When a V_P^× center (site 1 of 3) in Al7P3As4 (R3m, no. 160) (pure-element reservoirs, 56-atom supercell) is calculated with PET-OMat-S (machine-learned potential), the E_f is 3.84 eV.

We ran r²SCAN+rVV10 on the (110) surface of MgPtNiAl (F-43m) (17.0 Å film) and found that its vacuum work function is 4.48 eV.

We ran SOGGA on NpOSe (P4/nmm) and found that its total magnetic moment per atom is 1.00 μB/atom.

We ran DFT-LDA on a Li_Sn center in berndtite (stannic sulfide) (P-3m1, no. 164) (16.7% Li-doped) (remark: doubtful: the moment doesn't fit the electron count, so bands are partly filled on this k-mesh) and found that its M_tot per cell is 2.564 μB and its maximum local spin moment is 0.220 μB.

We ran r2SCAN meta-GGA on ordered Sr0.25Ca0.75Pd (P4/mmm, no. 123) and found that its cell parameter a is 5.032 Å and its lattice parameter c is 7.105 Å.

We ran r²SCAN+D3(BJ)-ATM on a sheet of Sn4GeS4Se6 (Cm) (1 layer) and found that its valence band maximum below the vacuum level is 6.37 eV.

When a V_O^× center in CoIrLaO6 (P312, no. 149) (27 atoms per supercell) is calculated with r2SCAN meta-GGA, the electron spin polarization in an energy window around E_F is -32.28 %, the M_tot per cell is 6.946 μB and the maximum local spin moment is 1.112 μB.

We ran r2SCAN meta-GGA on Rb substituting for K in K3Ir2O6 (R-3) (1 in 12) and found that its energy of substitution is 0.14 eV.

When La3Ru2Cu4 (C2/m) is calculated with r2SCAN meta-GGA, the shortest interatomic contact is 2.405 Å.

We ran HSE06 hybrid DFT on Cu3TaSe2Te2 (Cmm2) and found that its theoretical largest E_g near the Fermi energy is 1.894 eV and its theoretical HOMO-LUMO gap is 1.894 eV.

When Ga substituting for In in BaAu2InBi (I-4m2) (1 in 5) is calculated with r2SCAN meta-GGA, the energy of substitution is 0.28 eV.

When BiSc2O (P4/nmm, no. 129) is calculated with mBEEF, the near-Fermi-level density of states (DOS, window half-width ≈ 0.2 eV) is 0.444 states/eV per atom.

When an Al_La^× center in Al3Ir2La (Cmcm, no. 63) (24 atoms per supercell) is calculated with DFT (PBEsol), the near-Fermi-level density of states (DOS, window half-width ≈ 0.4 eV) is 0.433 states/eV per atom.

When the Mo2Ti3WC6 (100) surface (C2/m, no. 12) (4.6 Å thick film) is calculated with HSE06 hybrid DFT, the near-Fermi-level density of states (DOS, window half-width ≈ 0.2 eV) is 0.324 states/eV per atom.

We ran r²SCAN+rVV10 on the PbBa2F6 (001) surface (Immm, no. 71) (12.8 Å thick film) and found that its surface energy is 0.61 J/m².

We ran HSE06 hybrid DFT on a V_O^× center (site 4 of 6) in a sheet of HBiSe2O6 (30 atoms per supercell) (remark: doubtful) and found that its CBM depth below vacuum is 2.23 eV.

When a sheet of NbZrHfS6 (P312, no. 149) (1L) is calculated with rVV10, the cleaving energy is 0.42 J/m².

We ran PBEsol+DMFT on the MnNbTaB4 (010) surface (Imm2, no. 44) (6.4 Å thick film) and found that its maximum dynamically screened moment of a d shell in the paramagnetic state is 3.271 μB and its largest unscreened (instantaneous) d-shell local moment is 3.489 μB.

We ran r²SCAN+rVV10 on a neutral Ge vacancy (site 1 of 6) in Ge8S3Se5 (P1) (32-atom cell) and found that its average displacement of first-nearest-neighbor atoms away from the defect site is 0.028 Å and its max. displacement of host atoms is 0.259 Å.

We ran DFT (PBEsol) on the Al4CoGd2Ge2 (100) surface (I4/mmm, no. 139) (4.1 Å thick film) and found that its surface energy is 1.55 J/m².

When a sheet of Bi2PbPo4 (R-3m, no. 166) (1L) is calculated with r²SCAN+rVV10+SOC (remark: doubtful: it includes the strain energy of another functional's geometry), the ΔE_f is -0.03 eV/atom.

When the InCd2CuSe4 (010) surface (Cm, no. 8) (10.5 Å thick film) is calculated with HSE06 hybrid DFT, the theoretical VBM–CBM gap is 1.42 eV. Experiment gives bulk InCd2CuSe4 (alloy, F-43m) a band gap of 1.05 eV.

We ran HISS+SOC on a sheet of TaMoS4 (Pmma) (1 layer) and found that its near-Fermi-level density of states (DOS, window half-width ≈ 0.2 eV) is 0.248 states/eV per atom.

When Mo substituting for Ni in HfNi2Si2 (I4/mmm) (1 in 10) is calculated with MACE-MPA-0 (machine-learned potential), the energy of substitution is 1.72 eV.